Simulation summary

DSH gives Sb substituting for S in AgCNS in C2/c (1 in 8) a theoretical widest band gap in the vicinity of the Fermi level of 2.176 eV, a theoretical HOMO-LUMO gap of 1.501 eV, a net μ_spin per cell of 1 μ_B and a maximum local spin moment of 0.140 μ_B. As measured, AgCNS (C2/c) has a band gap of 3.4 eV (powder, nanostructure, diffuse reflectance).
RS-DDH predicts that kyanite (Al2SiO5) has a theoretical widest band gap in the vicinity of the Fermi level of 9.377 eV and a theoretical HOMO-LUMO gap of 9.377 eV. Experimentally, it has a band gap of 9.4 eV (kyanite, 300 K, normal-incidence specular reflectance).